First-principles data

WReSe4 (P-6m2), at 1 GPa; LDA; volume 18.9 Å³ per atom
Ir2Cu (P4/mmm); PBEsol; volume 15.0 Å³ per atom
Ta2NbW2C5 (C2/m), +1.5% uniaxial strain along [001]; PBEsol; volume 10.7 Å³ per atom
B3 ZrC; SCAN; volume 16.3 Å³ per atom; vs measured: ZrC (Fm-3m): volume 12.98 Å³/atom (298 K, diffraction)
NbMoN2 (P-3m1); PBE; volume 10.5 Å³ per atom
MnCoNi6 (P4/mmm); PBE; volume 11.2 Å³ per atom
W2MoVS8 (Pmm2), +2% uniaxial strain along [001]; GFN1-xTB (tight binding); volume 16.8 Å³ per atom
PtNi3 (R-3m); SevenNet-l3i5 (machine-learned potential); volume 12.6 Å³ per atom
VTiSi2 (Cmmm), +1.5% uniaxial strain along [001]; LDA; volume 13.1 Å³ per atom
Cu2TeSe (P-6m2); PBE; volume 19.1 Å³ per atom
δ-Ni5Ga3; PBE; volume 12.0 Å³ per atom; vs measured: volume 11.92 Å³/atom (diffraction)
YSc3InN5 (Cm), -1% biaxial strain in the (010) plane; PBEsol; volume 11.9 Å³ per atom